DFT results

HfSiC2 (R3m), +0.75% equibiaxial strain in (0001) / PET-OMat-S (machine-learned potential) / V/N: 13.5 Å³/atom
MoSTe, two-dimensional structure / DFT-PBEsol / theoretical E_gap: 1.13 eV
Na-Mg-Bi compound NaMgBi (P4/nmm) / PET-OMAD-S (machine-learned potential) / heat of formation: -0.42 eV per atom
ordered Si1.5Ge1.5N4 (Pm), +2.25% equibiaxial strain in (010) / HSE06@PBE / theoretical minimum direct band gap: 4.140 eV
PbSi5N8 (R-3m) / GFN1-xTB (tight binding) / V/N: 9.8 Å³/atom
ordered Sc0.75In0.25N (C2/m), 42% unlike-species pairs, C2/m ordering / LAK (remark: doubtful: it includes the strain energy of another functional's geometry) / configurational energy relative to the ordered C2/m structure containing 46% unlike pairs: -7.348 meV atom⁻¹
ordered W0.5Mo0.5SSe (P3m1), +2.4% equibiaxial strain in (0001) / GFN1-xTB (tight binding) / V/N: 19.1 Å³/atom
Cu4SSeTe2 (P3m1) / DFT-PBE / DOS within ~0.2 eV of EF: 0.756 states/eV per atom
zinc-blende GaP, -3% equibiaxial strain in (001) / PBEsol+D3(BJ) (remark: without LO-TO splitting) / highest Γ-point phonon frequency: 395 cm⁻¹; vs observed: unstrained GaP (zinc blende, F-43m): highest zone-centre phonon = 367 cm⁻¹ (Raman spectroscopy)
platinum palladium selenide (PtPdSe4) (P2_1/c), +1% equibiaxial strain in (001) / hybrid DFT (HSE06) / theoretical minimum direct band gap: 1.343 eV
Mo-Zn compound MoZn3 (Pm-3m) / SevenNet-l3i5 (machine-learned potential) / V/N: 14.7 Å³/atom
ordered Zr0.25Hf0.75Si (Pmm2) / DFT (LDA) / ρ: 9.134 g/cc / average distance from each atom to its closest neighbor: 2.698 Å / lattice parameter along the a axis: 3.833 Å / unit cell dimension b: 7.609 Å / length of lattice vector c: 4.606 Å / average distance from the Hf site to the atoms in its nearest-neighbour shell: 2.885 Å